DFT results

When Y$_{2}$CoPt$_{3}$Ga$_{4}$ [P-4m2] is calculated with r2SCAN meta-GGA (remark: metallic, and in good metals electrons carry most of the heat), the bulk over shear modulus is 4.99, the longitudinal sound speed is 3.97 km/s, the transverse sound speed is 1.58 km/s, the mean sound speed is 1.79 km/s, the Debye temperature is 204 K and the minimum lattice thermal conductivity is 0.58 W/(m K).
We ran r2SCAN+rVV10 on ZnMnTeSe [R3m] and found that its bulk over shear modulus is 2.74, its longitudinal sound speed is 3.91 km/s, its transverse sound speed is 1.94 km/s, its mean sound speed is 2.18 km/s, its Debye temperature is 217 K and its minimum lattice thermal conductivity is 0.49 W/(m K).
When Ag2GeTeO6 [P-31c] is calculated with r2SCAN meta-GGA, the bulk over shear modulus is 7.43, the longitudinal sound speed is 4.60 km/s, the transverse sound speed is 1.56 km/s, the mean sound speed is 1.77 km/s, the Debye temperature is 225 K and the minimum lattice thermal conductivity is 0.78 W/(m K).
We ran r2SCAN+rVV10 on Ba2CuAgSb2 [P-6m2] and found that its bulk over shear modulus is 1.53, its longitudinal sound speed is 3.77 km/s, its transverse sound speed is 2.23 km/s, its mean sound speed is 2.47 km/s, its Debye temperature is 236 K and its minimum lattice thermal conductivity is 0.47 W/(m K).
We ran r2SCAN+rVV10 on CuP$_{2}$Se [Pbca] and found that its bulk over shear modulus is 1.76, its longitudinal sound speed is 4.36 km/s, its transverse sound speed is 2.48 km/s, its mean sound speed is 2.75 km/s, its Debye temperature is 308 K and its minimum lattice thermal conductivity is 0.73 W/(m K).
We ran r2SCAN+rVV10 on SrHfBi$_{2}$ [R-3m] (remark: metallic, and in good metals electrons carry most of the heat) and found that its bulk over shear modulus is 1.70, its longitudinal sound speed is 3.23 km/s, its transverse sound speed is 1.86 km/s, its mean sound speed is 2.06 km/s, its Debye temperature is 195 K and its minimum lattice thermal conductivity is 0.39 W/(m K).
We ran r2SCAN+rVV10 on rock-salt SnSb [Fm-3m] (remark: metallic, and in good metals electrons carry most of the heat) and found that its bulk over shear modulus is 1.83, its longitudinal sound speed is 3.88 km/s, its transverse sound speed is 2.18 km/s, its mean sound speed is 2.43 km/s, its Debye temperature is 237 K and its minimum lattice thermal conductivity is 0.49 W/(m K). Experimentally, SnSb (rhombohedral, incommensurately modulated superlattice, R-3m) has a Debye temperature of 208 K (calorimetric, specific heat).
When C$_{26}$H$_{20}$N$_{2}$O$_{8}$ [P-1] is calculated with r2SCAN+rVV10, the bulk over shear modulus is 3.22, the longitudinal sound speed is 3.75 km/s, the transverse sound speed is 1.76 km/s, the mean sound speed is 1.98 km/s, the Debye temperature is 281 K and the minimum lattice thermal conductivity is 0.92 W/(m K).
We ran r2SCAN meta-GGA on KSmPdO$_{3}$ [C2/m] and found that its bulk over shear modulus is 1.79, its longitudinal sound speed is 4.89 km/s, its transverse sound speed is 2.77 km/s, its mean sound speed is 3.08 km/s, its Debye temperature is 370 K and its minimum lattice thermal conductivity is 0.94 W/(m K).
When scheelite samarium vanadate is calculated with r2SCAN meta-GGA, the bulk over shear modulus is 2.48, the longitudinal sound speed is 6.29 km/s, the transverse sound speed is 3.22 km/s, the mean sound speed is 3.61 km/s, the Debye temperature is 464 K and the minimum lattice thermal conductivity is 1.3 W/(m K).
When Ba$_{2}$Pd$_{2}$Bi [Immm] is calculated with r2SCAN+rVV10 (remark: metallic, and in good metals electrons carry most of the heat), the bulk over shear modulus is 2.71, the longitudinal sound speed is 3.10 km/s, the transverse sound speed is 1.54 km/s, the mean sound speed is 1.73 km/s, the Debye temperature is 169 K and the minimum lattice thermal conductivity is 0.37 W/(m K).
We ran r2SCAN meta-GGA on MgPd$_{4}$Pt$_{2}$ [C2/m] (remark: metallic, and in good metals electrons carry most of the heat) and found that its bulk over shear modulus is 2.89, its longitudinal sound speed is 4.50 km/s, its transverse sound speed is 2.19 km/s, its mean sound speed is 2.46 km/s, its Debye temperature is 296 K and its minimum lattice thermal conductivity is 0.81 W/(m K).
We ran r2SCAN meta-GGA on LaMgIrO$_{6}$ [P312] (remark: metallic, and in good metals electrons carry most of the heat) and found that its bulk over shear modulus is 2.86, its longitudinal sound speed is 5.38 km/s, its transverse sound speed is 2.62 km/s, its mean sound speed is 2.95 km/s, its Debye temperature is 370 K and its minimum lattice thermal conductivity is 1.0 W/(m K).
When Y3Ni7P4 [C2/m] is calculated with r2SCAN meta-GGA (remark: metallic, and in good metals electrons carry most of the heat), the bulk over shear modulus is 1.79, the longitudinal sound speed is 6.19 km/s, the transverse sound speed is 3.51 km/s, the mean sound speed is 3.90 km/s, the Debye temperature is 482 K and the minimum lattice thermal conductivity is 1.3 W/(m K).
When C$_{6}$H$_{14}$O$_{2}$S$_{2}$ [P-1] is calculated with r2SCAN+rVV10, the bulk over shear modulus is 2.15, the longitudinal sound speed is 3.88 km/s, the transverse sound speed is 2.08 km/s, the mean sound speed is 2.32 km/s, the Debye temperature is 334 K and the minimum lattice thermal conductivity is 1.0 W/(m K).
We ran r2SCAN+rVV10 on AgCuIn2Te4 [I-4] and found that its bulk over shear modulus is 2.81, its longitudinal sound speed is 3.45 km/s, its transverse sound speed is 1.69 km/s, its mean sound speed is 1.90 km/s, its Debye temperature is 179 K and its minimum lattice thermal conductivity is 0.38 W/(m K).
We ran r2SCAN meta-GGA on HfZrMoPd [F-43m] (remark: metallic, and in good metals electrons carry most of the heat) and found that its bulk over shear modulus is 2.34, its longitudinal sound speed is 4.88 km/s, its transverse sound speed is 2.55 km/s, its mean sound speed is 2.85 km/s, its Debye temperature is 323 K and its minimum lattice thermal conductivity is 0.81 W/(m K).
We ran r2SCAN meta-GGA on CdIn$_{2}$GeN$_{4}$ [I-42m] and found that its bulk over shear modulus is 2.37, its longitudinal sound speed is 5.86 km/s, its transverse sound speed is 3.04 km/s, its mean sound speed is 3.41 km/s, its Debye temperature is 418 K and its minimum lattice thermal conductivity is 1.1 W/(m K).
When SrAu$_{2}$In [P6$_{3}$/mmc] is calculated with r2SCAN meta-GGA (remark: metallic, and in good metals electrons carry most of the heat), the bulk over shear modulus is 2.23, the longitudinal sound speed is 2.77 km/s, the transverse sound speed is 1.47 km/s, the mean sound speed is 1.64 km/s, the Debye temperature is 168 K and the minimum lattice thermal conductivity is 0.37 W/(m K).
When CuBSeS [Cc] is calculated with r2SCAN meta-GGA, the bulk over shear modulus is 1.80, the longitudinal sound speed is 6.17 km/s, the transverse sound speed is 3.48 km/s, the mean sound speed is 3.88 km/s, the Debye temperature is 464 K and the minimum lattice thermal conductivity is 1.2 W/(m K).
We ran r2SCAN meta-GGA on CuAu2Zn4 [R-3m] (remark: metallic, and in good metals electrons carry most of the heat) and found that its bulk over shear modulus is 7.52, its longitudinal sound speed is 3.53 km/s, its transverse sound speed is 1.19 km/s, its mean sound speed is 1.35 km/s, its Debye temperature is 160 K and its minimum lattice thermal conductivity is 0.52 W/(m K).
We ran r2SCAN meta-GGA on Pt$_{7}$InB$_{2}$ [C222] (remark: metallic, and in good metals electrons carry most of the heat) and found that its bulk over shear modulus is 3.68, its longitudinal sound speed is 4.28 km/s, its transverse sound speed is 1.91 km/s, its mean sound speed is 2.15 km/s, its Debye temperature is 264 K and its minimum lattice thermal conductivity is 0.76 W/(m K).
When Rb$_{6}$InP$_{3}$S$_{14}$ [C2/c] is calculated with r2SCAN+rVV10, the bulk over shear modulus is 1.90, the longitudinal sound speed is 3.30 km/s, the transverse sound speed is 1.84 km/s, the mean sound speed is 2.04 km/s, the Debye temperature is 201 K and the minimum lattice thermal conductivity is 0.42 W/(m K).
We ran r2SCAN meta-GGA on Pd$_{4}$CuSn [C2/m] (remark: metallic, and in good metals electrons carry most of the heat) and found that its bulk over shear modulus is 5.20, its longitudinal sound speed is 4.31 km/s, its transverse sound speed is 1.69 km/s, its mean sound speed is 1.91 km/s, its Debye temperature is 230 K and its minimum lattice thermal conductivity is 0.70 W/(m K).